{"formula": "Ga2Al2BN5", "sg": "Imm2", "xc": "HSE", "formation energy [eV atom⁻¹]": -0.86}
{"formula": "VCo3Al2", "sg": "P4/mmm", "case": "uniaxial strain ε = +1.2% along [001]", "xc": "HSE", "remark": "doubtful", "uniaxial stress (+ tensile, − compressive) [GPa]": 3.946}
{"formula": "KTlS2", "sg": "P-6m2", "case": "on the lattice of RbTlS2", "xc": "HSE", "mean nearest-neighbor separation [Å]": 2.710, "⟨dNN⟩ (K site, 6-fold coordination) [Å]": 3.494}
{"formula": "Mg2AlGaAs2O2", "sg": "Pc", "xc": "r²SCAN", "formation energy [eV atom⁻¹]": -1.52}
{"formula": "Cs3OI", "sg": "Pm-3m", "case": "fixed Rb3OI cell", "xc": "GGA-PBEsol", "lowest zone-centre optic mode frequency (negative when imaginary) [cm-1]": -116.6}
{"formula": "VMoF6", "sg": "R-3", "case": "uniaxial [11-20] strain of +2.25%, laterally clamped", "xc": "HISS", "lowest zone-centre optic mode frequency (negative when imaginary) [cm-1]": 85.48}
{"formula": "Ag2CdGeS2Se2", "sg": "Fmm2", "case": "fixed Ag2CdSiS2Se2 cell", "xc": "r²SCAN", "theoretical VBM–CBM gap [eV]": 0.60}
{"formula": "Ta2ZnAl", "sg": "Amm2", "case": "(001) biaxial strain, ε = +2%", "xc": "BEEF-vdW", "mean atomic volume [Å3/atom]": 17.0}
{"formula": "CaYAg2Ge2", "sg": "P-3m1", "xc": "GGA-PBEsol", "density [g/cm3]": 6.460, "mean nearest-neighbor separation [Å]": 2.759, "a-axis lattice constant [Å]": 4.460, "length of lattice vector c [Å]": 7.310, "⟨dNN⟩ (Ag site, 3-fold coordination) [Å]": 2.579}
{"formula": "NaGaAs", "sg": "C2/m", "case": "under 6 GPa pressure", "xc": "HSE12", "lowest zone-centre optic mode frequency (negative when imaginary) [cm-1]": 85.43}
{"formula": "Ba2LaBiO6", "sg": "C2/m", "case": "uniaxial [010] strain of -4.5%, laterally clamped", "xc": "HSE12", "theoretical VBM–CBM gap [eV]": 4.31, "experiment": "unstrained Ba2LaBiO6 (C2/m): band gap 1.6 eV (optical absorption)"}
{"formula": "anatase (titanium(IV) oxide)", "case": "uniaxial [100] strain of +1.5%, laterally clamped", "xc": "HSE", "theoretical VBM–CBM gap [eV]": 3.59, "experiment": "unstrained TiO2 (anatase, I41/amd): band gap 3.2 eV (bulk value)"}
{"formula": "InAl4PAs4", "sg": "R3m", "xc": "r²SCAN", "directional harmonic mean hole mass ⟨1/mh*⟩⁻¹ [m_0]": 0.292}
{"formula": "PdGa2F6", "sg": "Fm-3m", "xc": "r²SCAN", "density [g/cm3]": 4.333, "mean nearest-neighbor separation [Å]": 2.135, "a-axis lattice constant [Å]": 8.202, "⟨dNN⟩ (Ga site, 12-fold coordination) [Å]": 2.903}
{"formula": "Hf2Zr2CN3", "sg": "P3m1", "xc": "GGA-PBEsol", "electron-phonon resistivity at 300 K [uOhm cm]": 19.1}
{"formula": "GaAl6BN8", "sg": "F-43m", "case": "under 6 GPa pressure", "xc": "r²SCAN", "lowest zone-centre optic mode frequency (negative when imaginary) [cm-1]": 200.3, "lattice thermal conductivity at room temperature, averaged over x, y and z [W/m·K]": 45.69, "direction-averaged lattice contribution to the thermal conductivity at room temperature with every element isotopically pure [W/m·K]": 47.01}
{"formula": "PtPd3", "sg": "Pm-3m", "case": "on the lattice of PtNi3", "xc": "r²SCAN", "mean nearest-neighbor separation [Å]": 2.562, "⟨dNN⟩ (Pd site, 12-fold coordination) [Å]": 2.562}
{"formula": "SrLaAg2Sb2", "sg": "P-3m1", "case": "fixed SrLaPd2Sb2 cell", "xc": "GGA-PBEsol", "remark": "without LO-TO splitting", "ω_max(Γ) [cm-1]": 206}
{"formula": "Ga2Sc2AlN5", "sg": "R3m", "case": "under 6 GPa pressure", "xc": "DD-r2SCANH", "theoretical minimum direct band gap [eV]": 2.670}
{"formula": "HgZnSn2P4", "sg": "I-4", "xc": "GGA-PBEsol", "remark": "doubtful: the gap is so narrow that the bands may be inverted", "directional harmonic mean hole mass ⟨1/mh*⟩⁻¹ [m_0]": 0.060}
{"formula": "Mg3CuAl3Si2", "sg": "P-62m", "xc": "r²SCAN", "phonon-limited in-plane resistivity ρab at room temperature [uOhm cm]": 21.27, "c-axis ρe-ph at room temperature [uOhm cm]": 17.31, "electron-phonon coupling strength λ": 0.384, "electronic mean free path at room temperature [nm]": 9.583}
{"formula": "MgScRh", "sg": "I4mm", "xc": "optPBE-vdW", "VRH shear modulus G [GPa]": 35.26, "aggregate Young's modulus Y (VRH) [GPa]": 91.03, "elastic modulus C11 [GPa]": 131.4, "elastic modulus C12 [GPa]": 61.27, "elastic modulus C13 [GPa]": 59.91, "elastic modulus C33 [GPa]": 70.16}
{"formula": "Sr4Sb2O", "sg": "I4mm", "case": "on the lattice of Sr4Bi2O", "xc": "r²SCAN", "remark": "without LO-TO splitting", "ω_max(Γ) [cm-1]": 275}
{"formula": "B7P3As2Sb2", "sg": "R3m", "xc": "r²SCAN", "density [g/cm3]": 4.748, "mean nearest-neighbor separation [Å]": 2.036, "a-axis lattice constant [Å]": 3.410, "length of lattice vector c [Å]": 58.54, "⟨dNN⟩ (B site, 4-fold coordination) [Å]": 2.091}